Computed values

| formula | space group | system | functional | remark | result | measured |
|---|---|---|---|---|---|---|
| SnMgO2 | - | two-dimensional structure, -1.5% uniaxial strain along a shortest lattice vector | HSEsol | doubtful | electron affinity (EA) 1.07 eV | - |
| monoclinic ordered Bi2Se0.5S0.5 | Pc | - | rVV10 | doubtful: it includes the strain energy of another functional's geometry | E_form -0.07 eV/atom | - |
| tetragonal ordered Hf0.5Ti0.5O2 | I-4m2 | +1.6% biaxial strain in the (001) plane | MACE-MPA-0 (machine-learned potential) | without LO-TO splitting | highest phonon wavenumber at q = 0 (without LO–TO splitting) 571 cm^-1 | - |
| Si3C2Ge | Cm | - | PET-MAD-S 1.6 (machine-learned potential) | - | Voigt–Reuss–Hill shear modulus 107.9 GPa; VRH Young's modulus 261.6 GPa; Voigt-Reuss-Hill Poisson ratio ν_VRH 0.212; polycrystalline P-wave velocity 8.780 km/s; transverse elastic wave velocity in the polycrystal 5.309 km/s; ΘD (elastic) 741.6 K | - |
| AuCoSe2 | Amm2 | - | DFT-PBE | doubtful | mean atomic volume 23.2 A^3/atom | - |
| hexagonal MoTe2 | - | +1% biaxial strain in the (0001) plane | rev-vdW-DF2 | - | strain energy Es 2.198 meV per atom; half-trace of the in-plane stress tensor (compression negative) 1.451 GPa | - |
| NbWMo3 | Fmm2 | +2% biaxial strain in the (001) plane | revPBE | doubtful | strain energy Es 15.46 meV per atom | - |
| layered perovskite Sr2RuO4 | I4/mmm | -1.6% biaxial strain in the (001) plane | revPBE | - | magnetization M 0.00 μB per atom | - |
| Pt6Ge2Si | P-6 | -2.4% biaxial strain in the (11-20) plane | DFT-PBEsol | - | density of states within about 0.2 eV of the Fermi energy 0.192 states/eV per atom; strain energy Es 6.144 meV per atom; half-trace of the in-plane stress tensor (compression negative) -2.619 GPa | - |
| cubic CaLaFeTiO6 | F-43m | - | DFT-PBEsol | - | density of states within about 0.2 eV of the Fermi energy 0.376 states/eV per atom; spin polarization near the Fermi level -100 %; maximum atom-resolved spin moment 0.930 μB | - |
| triclinic Sc8InGaAl2N12 | P-1 | -3% biaxial strain in the (001) plane | DFT-PBE | doubtful | mean high-frequency relative permittivity 9.478; long-wavelength index of refraction (isotropic average) 3.079 | - |
| LaScB2O6 | R-3 | +1.5% uniaxial strain along [11-20], other dimensions held | DFT-PBEsol | doubtful | hole conductivity effective mass (directional harmonic mean) 1.819 m_0 | - |
| rhombohedral ordered Cd0.75Zn0.25S0.375Se0.625 | R3m | - | PET-OMAD-S (machine-learned potential) | - | E_form -0.47 eV/atom | - |
| hexagonal HfN | P63mc | - | WC | - | N(EF) 0.707 states/eV per atom | - |
| NiV2S4 | C2/m | - | revPBE | - | mean atomic volume 15.3 A^3/atom | - |
| orthorhombic FePtNi2 | Pmma | -1.2% uniaxial strain along [100] | RPBE | - | density of states within about 0.2 eV of the Fermi energy 0.726 states/eV per atom; spin polarization near the Fermi level -55.61 %; maximum atom-resolved spin moment 2.975 μB | - |
| monoclinic ordered Sn0.5Si0.5O2 | P21 | at 6 GPa | HSE06@PBE | - | calculated electronic band gap 3.96 eV | - |
| monoclinic ordered Si1.5Ge3.5C | Cm | - | DFT-r2SCAN | - | mean atomic volume 18.1 A^3/atom | - |
| AsSe | Fm-3m | on the lattice of AsTe | MS2 | doubtful | density of states within about 0.2 eV of the Fermi energy 0.791 states/eV per atom; ⟨vF⟩ 10.95 10⁵ m/s | - |
| BaSnRu2O6 | P4/mmm | - | SevenNet-l3i5 (machine-learned potential) | without LO-TO splitting | highest phonon wavenumber at q = 0 (without LO–TO splitting) 575 cm^-1 | - |
| rhombohedral BiScO3 | R3c | - | DFT-r2SCAN | doubtful: it includes the strain energy of another functional's geometry | E_form -2.55 eV/atom | - |
| tetragonal Sn3Al | P4/mmm | - | DFT-PBE | - | density of states within about 0.2 eV of the Fermi energy 0.530 states/eV per atom | - |
| orthorhombic Be3ZnO4 | Amm2 | +2.25% uniaxial strain along [010], other dimensions held | MACE-MPA-0 (machine-learned potential) | - | lowest optical-branch frequency at the BZ center (negative for an imaginary mode) 114.6 cm^-1 | - |
| cubic Sb | Pm-3m | - | DFT-PBEsol | - | mean atomic volume 28.6 A^3/atom | volume 31.55 Å³/atom (diffraction) |